[PET-OMat-S (machine-learned potential)] Ti2Si (P4/nmm, no. 129): volume = 16 Å^3/atom
[HSE06] CuBS2 (I-42d, no. 122): volume = 14 Å^3/atom
[optB88-vdW] GaAlSc6N2 (Fm-3m, no. 225): volume = 17 Å^3/atom
[PET-MAD-S 1.6+D3(BJ) (machine-learned potential)] NaAsTe2 (R3m, no. 160): volume = 28 Å^3/atom
[BEEF-vdW] PbCs2Cl2At2 (I4/mmm, no. 139), [110] axis strained uniaxially by -2%: volume = 49 Å^3/atom
[vdW-DF3-opt2] Al3In2P5 (I-4m2, no. 119): volume = 23 Å^3/atom
[HSE06] ZnMgSr2 (R3m, no. 160): volume = 39 Å^3/atom
[MS1] In2Tl3P3S3 (Pmm2, no. 25): volume = 28 Å^3/atom
[PBEsol] CaGa2O4 (P21/m): volume = 11 Å^3/atom [measured: CaGa2O4 (P21/c): volume = 13.29 Å³/atom (diffraction)]
[rVV10] Zn6Te5S (Cm, no. 8), +1% biaxial strain parallel to (001): volume = 28 Å^3/atom
[r2SCAN+D3(BJ)] Ag2BaSiSe4 (I-42m, no. 121): volume = 26 Å^3/atom
[r2SCAN] Al2ZnV (I-4m2, no. 119): volume = 14 Å^3/atom
[sX-LDA] MoBr6 (R-3), at 4 GPa: volume = 24 Å^3/atom
[LDA] Hg4Pb2Se3S3 (P1, no. 1): volume = 27 Å^3/atom
[HSE06+D3(BJ)] CdSbSe3 (R-3): volume = 26 Å^3/atom
[r2SCAN] Al2CuNiPt2 (R3m, no. 160): volume = 16 Å^3/atom
[PBEsol] wurtzite GaN (P63mc), +1% biaxial strain in the (10-10) plane: volume = 12 Å^3/atom [measured: unstrained GaN (P63mc): volume = 11.52 Å³/atom (diffraction)]
[LDA] HfTiSe2Te2 (P2/m), -2% uniaxial strain along [010]: volume = 24 Å^3/atom
[HSE03] Ta4Nb (R-3m): volume = 18 Å^3/atom
[BEEF-vdW] As4Se3 (R-3m, no. 166): volume = 25 Å^3/atom
[HSE06] PbSiCSn (P3m1, no. 156): volume = 22 Å^3/atom
[r2SCAN+SOC] In2SnBi2 (C2/m), +1% biaxial strain in the (100) plane: volume = 30 Å^3/atom
[r2SCAN] AlBN2 (P-4m2, no. 115), at a pressure of 10 GPa: volume = 8 Å^3/atom
[rev-vdW-DF2] AuAsS2 (Cm, no. 8): volume = 23 Å^3/atom